Calculated properties

compound & symmetry & system & method & remark & volume per atom [Å³ per atom] & observed \\
\hline
Al4N3As & R-3m & - & DFT (PBEsol) & - & 10.8 & - \\
BeCu2BrCl3 & Cm & biaxially strained by -1.6% in the (010) plane & GFN1-xTB (tight binding) & - & 22.0 & - \\
In6P3AsSb2 & P3m1 & - & DFT-LDA & - & 28.2 & - \\
InFeB2O6 & R-3 & - & PET-OMat-S (machine-learned potential) & not the ground state & 10.1 & - \\
Cd2Pb2SeTe3 & R3m & - & PBEsol0+SOC & - & 37.6 & - \\
Cr3Si & Pm-3n & -2.4% biaxial strain in the (001) plane & DFT (PBEsol) & - & 10.7 & unstrained Cr3Si (Pm-3n): volume 11.81 Å³/atom (diffraction) \\
Hf4CoSi & I422 & - & DFT (PBEsol) & - & 17.7 & - \\
Al3NPAs & Imm2 & - & DFT-LDA & - & 16.7 & - \\
Cd5S2Te3 & Imm2 & - & N12 & - & 30.3 & - \\
Ru2HfGe2 & I4/mmm & - & DFT (PBEsol) & - & 16.2 & - \\
Zn3SSe2 & P3m1 & - & Stillinger-Weber (force field) & - & 21.8 & - \\
Pb3SnTe4 & C2/m & - & GAM & - & 38.2 & - \\
Ag4Si & Cmmm & - & optPBE-vdW & - & 18.6 & - \\
Ti2TaSi3 & Pmmm & - & DFT (r2SCAN) & - & 14.6 & - \\
Sc3Te2Se & P-3m1 & uniaxially strained by -4.5% along [0001] & DFT (PBEsol) & - & 22.6 & - \\
Mg5ZnO6 & P-4m2 & - & PBEsol0 & - & 14.2 & - \\